Calculated properties

In the lab, BaMoO4 (I41/a) shows a bulk modulus of 56 GPa (scheelite, high-pressure synchrotron powder X-ray diffraction). According to BLYP, scheelite-type barium molybdate has a bulk modulus of 52 GPa.

Measurements on KBr (Fm-3m) find a bulk modulus of 15 GPa (adiabatic). At the PBEsol, Reuss's bound at 300 K, on the crystal relaxed again in that level, rock-salt KBr (space group Fm-3m) shows a bulk modulus of 13 GPa.

In the lab, PbTe (Fm-3m) shows a bulk modulus of 41.3 GPa (cubic, from single-crystal elastic constants). According to vdW-DF-cx, rock-salt lead(II) telluride (space group Fm$\bar{3}$m) has a bulk modulus of 44 GPa.

Experimentally, Mg2Ge (Fm-3m) has a bulk modulus of 54.6 GPa (Voigt average from measured stiffnesses). According to r²SCANh, antifluorite magnesium germanide has a bulk modulus of 57 GPa.

As measured, Na2S (Fm-3m) has a bulk modulus of 49.4 GPa (antifluorite). At the DFT (PBE) level, cubic sodium sulphide shows a bulk modulus of 28 GPa.

Measurements on BiCuOSe (P4/nmm) find a bulk modulus of 83 GPa (powder, synchrotron XRD in diamond anvil cell). At the PBE0 level, bismuth copper oxyselenide (space group P4/nmm) shows a bulk modulus of 88 GPa.

Experimentally, Hf3N4 (I-43d) has a bulk modulus of 227 GPa (powder, compression measurements). At the optB88-vdW level, cubic hafnium(IV) nitride (space group I$\bar{4}$3d) shows a bulk modulus of 228 GPa.

When LiBr (Fm-3m) is measured, the bulk modulus is 23.5 GPa (ultrasonic). At the PBE+D3 level, rock-salt LiBr (space group Fm-3m) shows a bulk modulus of 31 GPa.

In experiments on Li2IrO3 (C2/m), the bulk modulus is 106 GPa (single crystal, synchrotron single-crystal XRD to 3.8 GPa). According to PBEsol, Reuss's bound at 300 K, on the crystal relaxed again in that, α-lithium iridate has a bulk modulus of 105 GPa.

Measurements on Gd3Ga5O12 (Ia-3d) find a bulk modulus of 173.02 GPa (garnet, single crystal, 293 K, Hill average of single-crystal constants, adiabatic, ultrasonic pulse). At the HSE06+D3 level, GGG (gadolinium gallium garnet) shows a bulk modulus of 181 GPa.

At the PBEsol, Reuss's bound at 300 K, on the crystal relaxed again in that level, NbFeSb (space group F-43m) shows a bulk modulus of 178 GPa.

Experimentally, Sr (Fm-3m) has a bulk modulus of 11.6 GPa (fcc). According to OFR2, Sr (space group Fm-3m) has a bulk modulus of 13 GPa.